Simulation summary

Compound  Space group  Case  Theory  Remark  Result  measured
Be$_3$ZnSeTe$_3$  No. 6  biaxially strained by +1% in the (100) plane  r²SCAN  -  lowest optical-branch frequency at the BZ center (negative for an imaginary mode) 58.45 cm^-1  -
β-MoB  Cmcm  +1% biaxial strain in the (010) plane  HSE06  -  volume 10 Å³ per atom  unstrained MoB (I41/amd): volume 10.23 Å³/atom (diffraction)
4H-SnS$_2$  -  biaxially strained by +3% in the (0001) plane  LDA  -  E$_{strain}$ 16.61 meV per atom; mean biaxial stress (tension positive) 3.903 GPa  -
Ca-Mg-Zn-Al compound CaMgZn$_2$Al  No. 119  (001) biaxial strain, ε$_∥$ = +1.5%, ε$_⊥$ = 0  PET-OMat-S (machine-learned potential)  without LO-TO splitting  top zone-centre optical mode 250 cm^-1  -
Sr-Pd compound Sr$_2$Pd  No. 139  -  MACE-MPA-0 (machine-learned potential)  -  single-crystal elastic constant C44 6.96 GPa; ν (Hill average) 0.293; isotropic aggregate V$_P$ 2.797 km/s; shear sound speed (polycrystalline) 1.513 km/s; θ$_D$ from the mean sound velocity 153.0 K  -
Cs1 I3 K2  P-3m1  in the unit cell of RbK2I3  GGA-PBEsol  -  low-frequency dielectric constant 5  -
Al$_4$Sb$_3$As  No. 4  -  HSE03  doubtful: it includes the strain energy of another functional's geometry  energy of mixing ΔE$_{mix}$ (reference states: AlAs and AlSb, both in space group Pa$\bar{3}$) 18.76 meV per atom  -
In$_3$Ga$_2$AlP$_2$As$_4$  No. 1  -  PBEsol+D3(BJ)  -  energy of mixing ΔE$_{mix}$ (reference states: Ga$_5$AlP$_2$As$_4$ and In$_5$AlP$_2$As$_4$, both in space group R3) 5.134 meV per atom  -